Calculated properties

Ba2SrWO6 in C2/m (+2.25% biaxial strain in the (010) plane) was studied in r²SCAN, where its energy relative to the unstrained cell equals 8.994 meV/atom and its mean in-plane stress, positive in tension equals 4.051 GPa.
MgCd2Hg2Te5 in Imm2 (+3% biaxial strain in the (001) plane) was studied in HSE, where its volume equals 35.6 Å³/atom.
Within SevenNet-l3i5 (machine-learned potential), Sc₂W₂BC₂ in P1, No. 1 (biaxially strained by -0.8% in the (001) plane) is found to have a volume of 13.4 Å³/atom.
CO₂ in Pbcn, No. 60 (external pressure of 4 GPa) was studied in HSE06+D3, where its lattice constant a equals 4.469 Å, its lattice constant b equals 5.881 Å, its lattice constant c equals 5.473 Å, its density equals 2.033 g/cm³, its mean distance to the nearest neighbour equals 1.160 Å and its shortest distance from O to its first shell of neighbours equals 1.160 Å. When CO2 (cubic, Pa-3) at ambient pressure is measured, the density is 1.56 g/cm³ (194 K).
KSrP in P4/nmm, No. 129 was studied in HSE, where its calculated smallest direct gap equals 1.869 eV, its hole mass (harmonic mean over directions) equals 0.929 m_e and its median energy of the optical transitions equals 4.432 eV.
Within LDA, RbKCdO₂ in I4mm, No. 107 is found to have a hole mass (harmonic mean over directions) of 2.081 m_e.
Within r²SCAN, Zr2Al3 in Cmcm is found to have an elastic Debye temperature of 504.9 K.
MgBeZn₂Te₄ in P3m1, No. 156 was studied in AM05, where its energy of formation equals -0.43 eV/atom.
Within r²SCAN, Hf₄Ru₃Co in Pmmm, No. 47 (ε_biax = +1% in the (001) plane, all other strains zero) is found to have a density of states within about 0.2 eV of the Fermi level of 0.369 states/eV per atom, a spin polarisation near the Fermi level of 45.82 % and a largest spin moment on one atom of 1.574 μB.
Zr5IrIn4 in P4/mmm was studied in GGA-PBEsol, where its energy of formation equals -0.48 eV/atom.
C₇H₆N₂ in P2₁, No. 4 (external pressure of 0.5 GPa) was studied in PET-OMAD-S+D3(BJ) (machine-learned potential), where its volume equals 8.6 Å³/atom. In the lab, C7H6N2 (P21) at ambient pressure shows a volume of 9.55 Å³/atom (110 K, diffraction).
Within HSE, Cu₂Ti₃O₈ in C2/m, No. 12 is found to have a calculated band gap of 3.10 eV.
Within GGA-PBEsol, Sc₂SiSe in R-3m, No. 166 (uniaxial strain ∥ [11-20]: +3%) is found to have a density of states within about 0.2 eV of the Fermi level of 0.267 states/eV per atom, a mean Fermi velocity of 4.787 10⁵ m/s, an energy relative to the unstrained cell of 4.487 meV/atom and a uniaxial stress, positive in tension of 2.559 GPa.
Ga₃Se₂S in P3m1, No. 156 (ε_biax = +1.5% in the (0001) plane, all other strains zero) was studied in HSE06+D3, where its mean electron mass equals 0.22 m_e.
Zr₇Cr₆ in R-3m, No. 166 (at the lattice parameters of Ta₇Cr₆) was studied in r²SCAN, where its calculated band gap equals 0.00 eV.
NiAg₇ in I4/mmm, No. 139 was studied in r²SCAN, where its density of states within about 0.2 eV of the Fermi level equals 0.350 states/eV per atom, its shear modulus (Hill average) equals 33.24 GPa, its Young's modulus (Hill average) equals 90.81 GPa, its elastic constant C11 equals 136.2 GPa, its elastic constant C12 equals 101.8 GPa and its elastic constant C13 equals 100.8 GPa.
CaSnS₂ in Imma, No. 74 was studied in r²SCAN, where its volume equals 24.1 Å³/atom.
Within GGA-PBEsol, Y₃GaO₆ in Cmc2₁, No. 36 (biaxially strained by +2% in the (001) plane) (remark: doubtful) is found to have a hole mass (harmonic mean over directions) of 1.667 m_e.
Within r2SCAN+rVV10, C₆HBr₂N₃O₆ in C2, No. 5 (external pressure of 1.5 GPa) is found to have a calculated smallest direct gap of 2.558 eV.
Ni₂InSn₃ in Pn-3m, No. 224 was studied in WC, where its density of states within about 0.4 eV of the Fermi level equals 0.356 states/eV per atom.
Zr₃AlSe in Cmcm, No. 63 (at the lattice parameters of Zr₃AlS) was studied in r²SCAN, where its bulk modulus equals 143 GPa.
Within HSE, AuAg2 in Immm (remark: doubtful: it includes the strain energy of another functional's geometry) is found to have an energy of formation of -0.03 eV/atom.
Within optB88-vdW, MgPtNiIn in F-43m (+2% uniaxial strain along [111]) is found to have a volume of 16.4 Å³/atom.
Ga₄AlInN₆ in Cmmm, No. 65 (uniaxial strain ∥ [001]: -0.8%) was studied in PET-OMat-S (machine-learned potential), where its lowest optical phonon at the zone centre (negative if imaginary) equals 23.07 cm⁻¹.